B2 RhIn: theory against experiment

### Volume
| source | value | notes |
|---|---|---|
| HSE03 | 16.4 Å³/atom | calculated |
| PET-OMAD-S (machine-learned potential) | 16.21 Å³/atom | calculated |
| PET-MAD-S 1.6 (machine-learned potential) | 16.5 Å³/atom | calculated |
| PET-OMat-S (machine-learned potential) | 16.97 Å³/atom | calculated |
| GGA-PBEsol | 16.23 Å³/atom | calculated |
| r²SCAN | 16.45 Å³/atom | calculated |
| BEEF-vdW | 17.25 Å³/atom | calculated |
| HSE | 16.35 Å³/atom | calculated |
| CHGNet 0.3.0 (machine-learned potential) | 17.1 Å³/atom | calculated |
| LDA | 15.85 Å³/atom | calculated |
| SevenNet-0 (machine-learned potential) | 17.04 Å³/atom | calculated |
| GGA-PBE | 16.97 Å³/atom | calculated |
| SG4 | 16.23 Å³/atom | calculated |
| revPBE | 17.28 Å³/atom | calculated |
| expt. | 16.32 Å³/atom | diffraction |

### Lattice constant a
| source | value | notes |
|---|---|---|
| GGA-PBE | 3.238 Å | calculated |
| GGA-PBEsol | 3.19 Å | calculated |
| r²SCAN | 3.204 Å | calculated |
| expt. | 3.2 Å | CsCl type (B2) |
| expt. | 3.196 Å | diffraction |